compound; space group; system; method; remark; result; measured
Ir5Al7; P3m1, no. 156; -; DFT-PBEsol; -; "density 10.98 g/cc; average nearest-neighbor distance ⟨dNN⟩ 2.571 Å; a 2.843 Å; cell parameter along the c axis 24.84 Å; average distance from the Al site to its 12 nearest neighbors 2.756 Å"; -
TiC; P63/mmc, no. 194; -; DFT-r2SCAN; -; "density 4.620 g/cc; average nearest-neighbor distance ⟨dNN⟩ 2.211 Å; a 3.043 Å; cell parameter along the c axis 5.366 Å; shortest Ti–X distance (X any atom) 2.211 Å"; "a = 3.06 Å (hexagonal martensite, deformation-induced martensite); TiC (cubic, Fm-3m): density = 4.93 g/cm³ (293 K)"
NbCo3Ti2; P4/mmm; -; DFT-PBEsol; -; "density 7.849 g/cc; average nearest-neighbor distance ⟨dNN⟩ 2.499 Å; a 2.872 Å; cell parameter along the c axis 9.373 Å; average distance from the Ti site to its 8 nearest neighbors 2.482 Å"; -
Pd4Co4Si3Ge; I4mm; -; DFT-PBEsol; -; "density 9.009 g/cc; average nearest-neighbor distance ⟨dNN⟩ 2.309 Å; a 4.985 Å; cell parameter along the c axis 12.14 Å; average distance from the Co site to its 12 nearest neighbors 2.536 Å"; -
MnPt2Se6; C2/m, no. 12; AFM stacking of FM (001) layers; r2SCAN+rVV10; -; "density 7.558 g/cc; average nearest-neighbor distance ⟨dNN⟩ 2.498 Å"; -
Co4Ni3Ga; I4/mmm; -; DFT-PBEsol; -; "density 9.362 g/cc; average nearest-neighbor distance ⟨dNN⟩ 2.437 Å; a 3.456 Å; cell parameter along the c axis 14.30 Å; average distance from the Co site to its 12 nearest neighbors 2.472 Å"; -
Ag7Ge; Fm-3m, no. 225; -; DFT-r2SCAN; -; "density 9.919 g/cc; average nearest-neighbor distance ⟨dNN⟩ 2.904 Å; a 8.214 Å; average distance from the Ag site to its 12 nearest neighbors 2.904 Å"; -
NaLi2Ba3SbBi2; Imm2, no. 44; -; DFT-PBEsol; -; "density 5.518 g/cc; average nearest-neighbor distance ⟨dNN⟩ 3.230 Å; a 10.02 Å; lattice parameter b 14.46 Å; cell parameter along the c axis 8.213 Å"; -
Ni5AuIn2; I4/mmm; -; DFT-PBEsol; -; "density 11.16 g/cc; average nearest-neighbor distance ⟨dNN⟩ 2.634 Å; a 5.477 Å; cell parameter along the c axis 7.142 Å; average distance from the Au site to its 12 nearest neighbors 2.669 Å"; -
C14H8S2; P21/c, no. 14; -; r2SCAN+D3(BJ); -; "density 1.542 g/cc; average nearest-neighbor distance ⟨dNN⟩ 1.214 Å; a 11.72 Å; lattice parameter b 5.845 Å; conventional unit-cell parameter β 106.4 °; average distance from the S site to its 2 nearest neighbors 1.735 Å"; a = 11.809, b = 5.854, c = 7.96 Å (single crystal, 123 K, single-crystal X-ray diffraction, on the paper's own axes)
Pu4YCo3; I4/mcm, no. 140; -; DFT-PBEsol; doubtful; "density 13.55 g/cc; average nearest-neighbor distance ⟨dNN⟩ 2.644 Å; a 10.19 Å; cell parameter along the c axis 5.866 Å; average distance from the Y site to its 6 nearest neighbors 2.830 Å"; -
C2Br6Se; P21/m; at 3 GPa; r2SCAN+D3(BJ); -; "density 4.292 g/cc; average nearest-neighbor distance ⟨dNN⟩ 1.918 Å; average Br-site bond length (first coordination sphere) 2.099 Å"; -
MgCoPt2B; P4/mmm, no. 123; -; DFT-r2SCAN; -; "density 12.16 g/cc; average nearest-neighbor distance ⟨dNN⟩ 2.162 Å; a 4.158 Å; cell parameter along the c axis 3.826 Å; average distance from the Pt site to its 2 nearest neighbors 2.079 Å"; -
Ce6IrO12; R-3, no. 148; -; DFT-PBEsol; -; "density 7.500 g/cc; average nearest-neighbor distance ⟨dNN⟩ 2.188 Å; a 10.02 Å; cell parameter along the c axis 9.366 Å; average distance from the Ce site to its 7 nearest neighbors 2.356 Å"; -
OsTeSe; P2/m, no. 10; -; DFT-r2SCAN; -; "density 10.38 g/cc; average nearest-neighbor distance ⟨dNN⟩ 2.543 Å; a 5.157 Å; lattice parameter b 3.953 Å; cell parameter along the c axis 6.235 Å; conventional unit-cell parameter β 93.31 °"; -
Sr4N2FCl; R-3m, no. 166; -; DFT-HSE06; -; "density 4.272 g/cc; average nearest-neighbor distance ⟨dNN⟩ 2.684 Å; a 3.831 Å; cell parameter along the c axis 39.71 Å; average distance from the Cl site to its 6 nearest neighbors 3.127 Å"; -